How well do first-principles methods describe NaI (Fm-3m)?

Band gap
- calculated, GW (G0W0@r2SCAN): 6.23 eV
- calculated, GW (G0W0@PBE): 5.64 eV
- calculated, mBJ: 5.67 eV
- calculated, PBE0: 5.36 eV
- calculated, r2SCAN+D3(BJ)-ATM: 4.53 eV
- calculated, DFT (PBEsol): 3.59 eV
- calculated, GW (G0W0@PBEsol): 5.72 eV
- calculated, TPSS: 3.90 eV
- calculated, DFT (PBE): 3.58 eV
- calculated, optB86b-vdW: 3.70 eV
- calculated, hybrid DFT (HSE06): 4.77 eV
- calculated, GW (G0W0@LDA): 5.62 eV
- calculated, G0W0 with spin-orbit coupling: 5.90 eV
- calculated, DFT (r2SCAN): 4.47 eV
- measured: 5.9 eV (at an uncertain temperature)
- measured: 5.89 eV
- measured: 5.8 eV

Lattice constant a
- calculated, DFT (PBE): 6.53 Å
- calculated, rVV10: 6.447 Å
- calculated, PBE0: 6.488 Å
- calculated, vdW-DF-cx: 6.464 Å
- calculated, AM05: 6.513 Å
- calculated, r2SCAN-L: 6.432 Å
- calculated, DFT (r2SCAN): 6.45 Å
- calculated, DFT (PBEsol): 6.405 Å
- calculated, revTPSS: 6.498 Å
- calculated, DFT (LDA): 6.26 Å
- calculated, hybrid DFT (HSE06): 6.49 Å
- calculated, r2SCAN+rVV10: 6.397 Å
- calculated, r2SCAN+D3: 6.39 Å
- calculated, LAK: 6.475 Å
- measured: 6.46 Å (300 K)
- measured: 6.47 Å (fcc, 298 K)

C12
- calculated, vdW-DF3-opt2: 7.4 GPa
- calculated, DFT (LDA): 8.95 GPa
- calculated, PET-OMAD-S+D3(BJ) (machine-learned potential): 6.47 GPa
- calculated, DFT (PBEsol): 7.6 GPa
- calculated, OFR2: 8 GPa
- calculated, optB86b-vdW: 7.1 GPa
- calculated, PBE0: 8 GPa
- calculated, r2SCANh: 7.9 GPa
- calculated, DFT (PBE): 7.92 GPa
- calculated, hybrid DFT (HSE06): 8 GPa
- calculated, DFT (r2SCAN): 7.9 GPa
- calculated, optB88-vdW: 7.7 GPa
- calculated, vdW-DF2: 8.8 GPa
- calculated, AM05: 7 GPa
- measured: 8.8 GPa (295 K)
- measured: 9 GPa (single crystal)
- measured: 9.12 GPa (300 K)